Simulation summary

trigonal Ta<sub>2</sub>Na<sub>2</sub>SeS<sub>3</sub> (space group P3m1) was studied in PET-OMat-S (machine-learned potential), where its compression modulus equals 77 GPa.
tetragonal CoMg (space group P4/mmm) was studied in DFT-PBEsol, where its density of states N(E) averaged over approximately E<sub>F</sub> ± 0.2 eV equals 1.595 states/eV per atom, its average Fermi velocity equals 2.190 10⁵ m/s, its spin polarization near the Fermi level equals -80.72 % and its maximum atom-resolved spin moment equals 1.072 Bohr magnetons.
monoclinic PbCaBa<sub>2</sub>S<sub>4</sub> (space group P2/m) was studied in optPBE-vdW, where its formation energy per atom equals -1.91 eV/atom.
cubic PbRhMnTi (space group F-43m) was studied in vdW-DF3-opt2 (remark: without LO-TO splitting), where its ω<sub>max</sub>(Γ) equals 219 cm^-1.
Ba3In2As3P (space group C2) (at 3 GPa) was studied in HISS, where its calculated lowest direct band-gap energy E<sub>dir</sub> equals 1.790 eV.
Within DFT-HSE06, InGaB2N4 (space group I-42m) (-1.6% uniaxial strain along [001]) is found to have a calculated band gap of 3.43 eV.
tetragonal Cu<sub>2</sub>BaSiS<sub>4</sub> (space group I-42m) was studied in DFT (LDA), where its calculated band gap equals 1.03 eV.
Within rev-vdW-DF2, orthorhombic HfAg<sub>2</sub>BaSe<sub>4</sub> (space group I222) is found to have a cell volume per atom of 28.1 Å3/atom.
tetragonal Ga<sub>2</sub>CuLiS<sub>4</sub> (space group I-42m) was studied in DFT-HSE06, where its formation energy per atom equals -0.94 eV/atom.
Within DFT-PBEsol, Ga4Te5Se (space group P1) (remark: doubtful) is found to have an electron band mass of 0.21 m0.
Within r2SCAN+SOC, RbCdSbBr3Cl3 (space group P1) is found to have an electron band mass of 1.28 m0.
rhombohedral InGaS<sub>2</sub> (space group R3m) was studied in DFT-r2SCAN, where its electron band mass equals 0.39 m0.
Within DFT-r2SCAN, trigonal Ta<sub>6</sub>CN<sub>2</sub> (space group P-31m) is found to have a lattice constant a of 5.326 Å, a lattice constant c of 4.925 Å, a ρ<sub>calc</sub> of 15.45 g/cm³ and a mean distance to the closest neighbouring atom of 2.159 Å.
Within DFT-PBEsol, trigonal MoNb<sub>5</sub>CN<sub>5</sub> (space group P3m1) is found to have a compression modulus of 334 GPa.
rhombohedral ZnCd<sub>5</sub>SSe<sub>5</sub> (space group R3) was studied in DFT-r2SCAN, where its wavenumber of the lowest-lying optical phonon at the Brillouin zone centre (negative if imaginary) equals 36.95 cm^-1.
Within r2SCAN+rVV10, rhombohedral Sn<sub>3</sub>Zn<sub>5</sub>Se<sub>8</sub> (space group R-3m) is found to have a density of states N(E) averaged over approximately E<sub>F</sub> ± 0.4 eV of 0.140 states/eV per atom.
trigonal Pt<sub>2</sub>LaMgP<sub>2</sub> (space group P-3m1) was studied in PET-OMat-S (machine-learned potential), where its wavenumber of the lowest-lying optical phonon at the Brillouin zone centre (negative if imaginary) equals 55.63 cm^-1.
Within DFT-r2SCAN, orthorhombic Al<sub>6</sub>PdCuSr<sub>2</sub> (space group Amm2) is found to have a ρ<sub>calc</sub> of 4.096 g/cm³, a mean distance to the closest neighbouring atom of 2.671 Å, a lattice constant a of 6.104 Å, a lattice constant b of 6.097 Å, a lattice constant c of 11.05 Å and an average distance from Pd to its 5 nearest neighbors of 2.555 Å.
YAlIn2N4 (space group P-42m) was studied in DFT-PBEsol, where its wavenumber of the lowest-lying optical phonon at the Brillouin zone centre (negative if imaginary) equals 118.2 cm^-1.
Within AM05, spinel Zn<sub>2</sub>SiO<sub>4</sub> (remark: without LO-TO splitting) is found to have an ω<sub>max</sub>(Γ) of 791 cm^-1.
CaPtAs2O8 (space group C2/m) (+2% biaxial strain in the (001) plane, other dimensions held) was studied in PBE0, where its calculated band gap equals 3.89 eV.
rhombohedral Ru<sub>3</sub>WSi<sub>4</sub> (space group R3) ([11-20]–[1-100] shear strain: +1.5%) was studied in GAM, where its density of states N(E) averaged over approximately E<sub>F</sub> ± 0.2 eV equals 0.534 states/eV per atom, its energy relative to the unstrained structure equals 1.395 meV/atom and its τ equals 2.307 GPa.
Within DFT-r2SCAN, VPd3Au2 (space group Cmmm) (on the lattice of TiPd3Au2) is found to have a mean distance to the closest neighbouring atom of 2.752 Å and an avg. NN distance at the V site (12 neighbors) of 2.783 Å.
cubic Pd<sub>7</sub>Ti (space group Fm-3m) (under biaxial strain of +3% in the (001) plane, other dimensions fixed) was studied in GFN1-xTB (tight binding), where its energy relative to the unstrained structure equals 25.60 meV/atom and its direction-averaged in-plane stress σ<sub>ip</sub> (positive for tension) equals 8.007 GPa.
trigonal SnHfSe<sub>2</sub>Te<sub>2</sub> (space group P-3m1) ([0001] axis strained uniaxially by -2.4%) was studied in HSE06+D3(BJ), where its calculated band gap equals 0.00 eV.
orthorhombic Al<sub>2</sub>CuCo (space group Cmme) was studied in DFT-r2SCAN, where its formation energy per atom equals -0.36 eV/atom.
Within DFT-HSE06, tetragonal CuAlBaAs<sub>2</sub> (space group I-4m2) is found to have a cell volume per atom of 22.2 Å3/atom.
Within DFT-r2SCAN, monoclinic ZrO<sub>2</sub> (space group C2/m) is found to have a cell volume per atom of 14.9 Å3/atom. When ZrO2 (P21/c) is measured, the volume is 11.70 Å³/atom (diffraction).
FrAgF5 (space group C2/m) (-1% biaxial strain in the (010) plane) was studied in DFT-r2SCAN, where its lattice constant a equals 11.12 Å, its lattice constant b equals 4.229 Å, its lattice constant c equals 6.960 Å, its ρ<sub>calc</sub> equals 5.532 g/cm³, its mean distance to the closest neighbouring atom equals 2.130 Å and its minimum distance from F to its nearest neighbors equals 1.907 Å.
monoclinic B<sub>2</sub>ClBr<sub>5</sub> (space group Pm) (external pressure of 4 GPa) was studied in rVV10, where its wavenumber of the lowest-lying optical phonon at the Brillouin zone centre (negative if imaginary) equals 53.26 cm^-1.
Within DFT-r2SCAN, MgCd3Zn2Se6 (space group P3m1) is found to have a wavenumber of the lowest-lying optical phonon at the Brillouin zone centre (negative if imaginary) of 23.48 cm^-1, an orientation-averaged phonon thermal conductivity at room temperature of 4.447 W m⁻¹ K⁻¹, a κ<sub>lat</sub> ⊥ c at room temperature of 5.065 W m⁻¹ K⁻¹ and a directionally averaged lattice thermal conductivity at room temperature without isotope scattering of 4.563 W m⁻¹ K⁻¹.
Within r2SCAN+rVV10, monoclinic AgCuRbFrTe<sub>2</sub> (space group C2/m) is found to have an electron band mass of 0.11 m0.